With r²SCAN, we obtain for Ba2TeO5 in Pnma, No. 62 a volume of 15.5 Å³ per atom.
With r²SCAN, we obtain for TaVB2 in Pmc21 a volume of 10.2 Å³ per atom.
Calculations on Cd3Be12PoTe14 in Imm2 with r²SCAN yield a volume of 25.0 Å³ per atom.
With r2SCAN+rVV10, we obtain for Hf3N4 (hafnium(IV) nitride) in R-3m, No. 166 a volume of 11.9 Å³ per atom. When Hf3N4 (I-43d) is measured, the volume is 10.75 Å³/atom (diffraction).
Calculations on NdGaO3 (neodymium gallate) in Pnma, No. 62 (NSP calculation) with r²SCAN yield a volume of 11.6 Å³ per atom. In the lab, NdGaO3 (Pnma) shows a volume of 11.44 Å³/atom (diffraction).
With r²SCAN, we obtain for CaBePF in R-3m, No. 166 a volume of 15.1 Å³ per atom.
With r²SCAN, we obtain for Ba12Lu22AgScO48 in Pm a volume of 14.9 Å³ per atom.
Calculations on AgCo2Se4 in C2/m, No. 12 with r2SCAN+rVV10 yield a volume of 17.5 Å³ per atom.
Calculations on La3InTh2N4 in P63/mmc, No. 194 with r²SCAN yield a volume of 20.9 Å³ per atom.
Calculations on SrN (strontium mononitride) in C2/m, No. 12 with r2SCAN+rVV10 yield a volume of 21.0 Å³ per atom.
With r²SCAN, we obtain for Pt2RhGe in Cmcm, No. 63 a volume of 15.8 Å³ per atom.
With r2SCAN+rVV10, we obtain for ordered AlSb0.2As0.8 in I-4, No. 82 a volume of 23.9 Å³ per atom.